Calculated properties

DD-RSH-CAM run on monoclinic NaAl2S3I in Cm, No. 8 finished: theoretical minimum direct band gap = 4.559 eV
r²SCAN+rVV10 run on monoclinic WOF4 in C2/c, No. 15 finished: average W-site bond length (5 nearest neighbors) = 1.829 angstrom
DD-r²SCANH run on tetragonal ordered Ga0.2Al0.8N in I-4, No. 82, +3% strain along [110], no Poisson relaxation finished: theoretical minimum direct band gap = 5.354 eV
evGW0@r²SCAN run on rhombohedral Mo3S5Se in R3, No. 146 finished: theoretical energy band gap = 0.90 eV
PET-OMAD-S+D3(BJ) (machine-learned potential) run on orthorhombic ordered Ga0.2Al0.8As0.2Sb0.8 in Imm2, No. 44 finished: Hill shear modulus = 29.10 GPa, Young's modulus (Voigt–Reuss–Hill average) = 74.50 GPa, Poisson's ratio (Voigt–Reuss–Hill average) = 0.280, estimated Vickers hardness (empirical correlation) = 4.393 GPa, longitudinal wave velocity of the polycrystalline aggregate = 4.563 km s⁻¹, S-wave velocity of the polycrystalline material = 2.521 km s⁻¹
PBEsol run on monoclinic CoPtTi2Si4 in Pm, No. 6, lattice parameters set to CoPtNi2Si4 values finished: average DOS within approximately ±0.2 eV of the Fermi level = 0.607 states/eV per atom
HSE06 run on cubic W4NiGaS8 in F-43m, No. 216 finished: formation energy per atom = -0.66 eV atom⁻¹
WC run on rhombohedral Mg7Se6Te in R3m, No. 160 finished: direction-averaged hole mass m_h (harmonic mean) = 0.504 mₑ
PBEsol run on Fe3Sn2 in R-3m, +1% uniaxial strain along [0001] finished: average DOS within approximately ±0.2 eV of the Fermi level = 0.548 states/eV per atom, spin polarization P close to the Fermi level = 11.04 %, maximum site-projected spin moment = 2.067 μ_B, strain energy E_s = 0.697 meV atom⁻¹, uniaxial normal stress (compression negative) = 1.702 GPa; vs expt.: unstrained Fe3Sn2 (R-3m): ordered moment 2.1 μB (single crystal, for Fe, 5 K, saturation magnetization per Fe)
rev-vdW-DF2 run on SnGe3O6 in R3 (remark: doubtful) finished: m_e* = 1.30 mₑ
HSE06 run on orthorhombic ordered Cs0.5Rb0.5LiCdTe2 in C222, No. 21 finished: theoretical minimum direct band gap = 2.321 eV, direction-averaged hole mass m_h (harmonic mean) = 0.517 mₑ, Hill shear modulus = 10.15 GPa, Young's modulus (Voigt–Reuss–Hill average) = 25.69 GPa, Poisson's ratio (Voigt–Reuss–Hill average) = 0.266, longitudinal wave velocity of the polycrystalline aggregate = 2.587 km s⁻¹
PBEsol run on orthorhombic ZrPdSi in Pnma, No. 62 finished: formation energy per atom = -1.09 eV atom⁻¹